DFT results

crystal & space group & case & theory & result & expt. \\
\hline
BAl₃AsSb₃ & P3m1, trigonal & - & PET-OMat-S (machine-learned potential) & polycrystalline shear modulus in the Voigt-Reuss-Hill approximation 22.95 GPa; Young's modulus E in the Hill approximation 60.36 GPa; elastic stiffness constant C11 76.34 GPa; elastic stiffness constant C12 42.78 GPa; elastic stiffness constant C13 33.01 GPa; elastic stiffness constant C33 126.3 GPa & - \\
ordered Ti₀.₅Zr₀.₅O₂ & C2/m, monoclinic & -1.5% [001] uniaxial strain & hybrid DFT (HSE06) & calculated band gap 4.73 eV & unstrained Ti0.5Zr0.5O2 (alloy, Pbcn): band gap = 3.65 eV (diffuse reflectance at room temperature) \\
RbMg₄Sb₃ & P4/mmm, tetragonal & - & AM05 & directionally averaged hole effective mass (harmonic mean) 0.543 m₀; polycrystalline shear modulus in the Voigt-Reuss-Hill approximation 11.43 GPa; Young's modulus E in the Hill approximation 29.02 GPa; elastic stiffness constant C11 59.07 GPa; elastic stiffness constant C12 8.37 GPa & - \\
La8Bi2Te4SeS & C2/m & - & DFT (r2SCAN) & Debye temperature derived from elastic moduli 220.5 K & - \\